- NbOTe (space group Cmmm): PET-OMat-S (machine-learned potential) volume 19 Å³ per atom
- W6Ag (space group Fmmm), +0.8% biaxial strain in the (100) plane: EAM (force field) energy relative to the unstrained cell 2.841 meV/atom, mean in-plane stress, positive in tension 3.471 GPa
- rock-salt hafnium(IV) carbide (space group Fm-3m), -1.6% biaxial strain parallel to (001): PET-OMat-S (machine-learned potential) energy relative to the unstrained cell 11.51 meV/atom, mean in-plane stress, positive in tension -9.599 GPa
- ZnCd3Se4 (space group I-42m), -1.6% uniaxial strain along [110]: CHGNet 0.3.0+D3(BJ) (machine-learned potential) energy relative to the unstrained cell 0.331 meV/atom, uniaxial stress, positive in tension -0.236 GPa
- In2Ga2AlAs5 (space group R3m), +2% biaxial strain parallel to (0001): PBEsol lattice constant a 4.210 Å, lattice constant c 50.17 Å, density 4.987 g/cm³, mean distance to the nearest neighbour 2.512 Å, shortest distance from As to its first shell of neighbours 2.449 Å, longest distance from As to its first shell of neighbours 2.637 Å
- YRu2P2 (space group I4/mmm), +1% uniaxial strain along [001]: r2SCAN mean transverse strain -0.190 %
- W2Mo2S7Se, sheet, +1% biaxial strain in its plane: HSE06 calculated band gap 2.0 eV
- antimonous chloride (space group R-3), P = 1 GPa: optB88-vdW hole mass (harmonic mean over directions) 2.115 m_e
- MgZn3O4 (space group P3m1), -2% uniaxial deformation along [0001]: PBE lattice constant a 3.313 Å, lattice constant c 10.31 Å, density 4.819 g/cm³, mean distance to the nearest neighbour 1.996 Å, shortest distance from O to its first shell of neighbours 1.984 Å, longest distance from O to its first shell of neighbours 2.013 Å
- B1 lanthanum monoantimonide, P = 1 GPa: r2SCAN lattice constant a 6.522 Å, density 6.240 g/cm³, mean distance to the nearest neighbour 3.261 Å, shortest distance from La to its first shell of neighbours 3.261 Å, longest distance from La to its first shell of neighbours 3.261 Å, change in volume -1.742 % [experimental value: LaSb (Fm-3m) at ambient pressure: a = 6.475 Å (diffraction)]
- HfO2 (space group P42/nmc), +1% biaxial strain in the (001) plane: WC calculated band gap 4.4 eV [experimental value: unstrained HfO2 (monoclinic, P21/c): band gap 5.8 eV]
- Ba4Zr3SnO12 (space group P4/mmm), +1% biaxial strain parallel to (001): PBE0@PBE calculated smallest direct gap 5.371 eV
- VHf2S6, two-dimensional crystal: revPBE net magnetic moment 0.1 μB per atom
- CsYZr2O6 (space group P4/mmm): PBE calculated smallest direct gap 2.891 eV
- Ba2SrIrO6 (space group Fm-3m): PBEsol (remark: not the ground state; doubtful) net magnetic moment 0.3 μB per atom
- BaPbF4 (space group R-3m): PBEsol mean electron effective mass 0.62 electron masses
- barium metatitanate (space group Amm2), +2% biaxial strain parallel to (100): r²SCANh calculated band gap 3.6 eV [experimental value: unstrained BaTiO3 (tetragonal, P4mm): band gap 3.2 eV]
- SnSi2Ge3 (space group P3m1), +1% biaxial strain in the (0001) plane: r2SCAN strain normal to the (0001) plane -0.371 %
- Al3B5N8 (space group Pmm2): r2SCAN mean electron effective mass 0.66 electron masses
- manganese monotelluride (space group Cmcm), +1.5% biaxial strain parallel to (001): CHGNet 0.3.0 (machine-learned potential) (remark: doubtful) volume 23 Å³ per atom [experimental value: unstrained MnTe (P63/mmc): volume 26.62 Å³/atom (diffraction)]
- Cd3Be3S5Se (space group P3m1), +2% uniaxial strain along [0001]: GLLB-SC mean electron effective mass 0.28 electron masses
- Ge5S3Se2 (space group Imm2): PBE hole mass (harmonic mean over directions) 0.131 m_e
- AgCuIn2 (space group P4mm): rev-vdW-DF2 density of states within about 0.2 eV of the Fermi level 0.368 states/eV per atom, mean Fermi velocity 9.857 10⁵ m/s
- cobalt metal (space group Fm-3m): r2SCAN bulk modulus 208 GPa [experimental value: bulk modulus 182 GPa (300 K)]